Simulation summary

Within r2SCAN, Rh$_2$Mg$_2$Sn in No. 164 is found to have a formation energy from the elements of -0.46 eV atom⁻¹. Within HSE06, MgGa$_2$S$_4$ in No. 160 is found to have an average volume per atom of 19.3 Å³ per atom. As measured, MgGa2S4 (C2/c) has a volume of 20.81 Å³/atom (diffraction). NiCu$_6$Al in No. 123 was studied in PBEsol, where its lowest optical-branch frequency at the BZ center (negative for an imaginary mode) equals 135.2 cm^-1. Co2PtPd in P4/mmm (no spin) was studied in PBEsol, where its density of states N(E) averaged over approximately E$_F$ ± 0.4 eV equals 2.197 states/eV per atom. Within LDA, NiTi in No. 147 (uniaxially strained by +1% along [0001]) is found to have a calculated band gap of 0.00 eV. In the lab, unstrained NiTi (phase not stated) shows a band gap of 0 eV (metallic, no gap). Within HSE06+D3(BJ), C$_{12}$H$_{11}$Cl$_3$CoN$_6$ in No. 2 (under an applied pressure of 0.5 GPa) is found to have a calculated band gap of 3.73 eV. Within LDA, Co$_5$Ga$_3$ in No. 65 is found to have an average volume per atom of 11.0 Å³ per atom. Ni$_8$CuAu$_3$ in No. 187 was studied in r2SCAN, where its net spin moment equals 0.44 Bohr magnetons per atom. Within LDA, ZrCu$_3$S$_4$ in No. 215 is found to have a density of states N(E) averaged over approximately E$_F$ ± 0.2 eV of 0.942 states/eV per atom. Within MACE-MPA-0 (machine-learned potential), Ag3AuCd2O8 in P-1 is found to have an average volume per atom of 13.1 Å³ per atom. WSn$_2$PtTe$_8$ in No. 156 was studied in r2SCAN+rVV10 (remark: doubtful: it includes the strain energy of another functional's geometry), where its formation energy from the elements equals -0.08 eV atom⁻¹. MnAlB in No. 12 ((001) plane strained biaxially by +3.6%) was studied in PET-OMat-S (machine-learned potential), where its average volume per atom equals 10.9 Å³ per atom.